DFT results

Q: What does r2SCAN+rVV10 give for TlRbGe2Te3 [C2, monoclinic]?
A: The volume is 38.5 Å³ per atom.

Q: What does the RPA on the spins' coupling (on r2SCAN+U's orbitals) give for MnMgO2 [I-42d, tetragonal]?
A: The lead of parallel spins by the RPA is -110 meV per magnetic atom and the coupling across one anion by the RPA is -27.6 meV.

Q: What does PBEsol give for the (152) surface of Ti3Nb2Fe3Ru2Sb5 [Imm2]?
A: The surface energy is 1.80 J/m².

Q: What does r2SCAN give for FeNaS2 [I-42d, tetragonal]?
A: The volume is 22.9 Å³ per atom.
Measurements on FeNaS2 (I222) find a volume of 22.84 Å³/atom (diffraction).

Q: What does r2SCAN+rVV10 give for Ti2SiS5 [P-1, triclinic]?
A: The formation energy is -1.26 eV per atom.

Q: What does r2SCAN give for Ag2InAlO4 [Pbcm]?
A: The theoretical band gap is 1.30 eV.

Q: What does the RPA on a second structure type (on r2SCAN's orbitals) give for β-HgS [F-43m]?
A: The relative energy of the rock-salt form by the RPA is 130 meV per atom and the absolute RPA energy difference from the rock-salt form is 130 meV per atom.

Task: estimate the r2SCAN+rVV10 result for NbS4 [P-1, triclinic] (no spin).
Answer: volume 23.9 Å³ per atom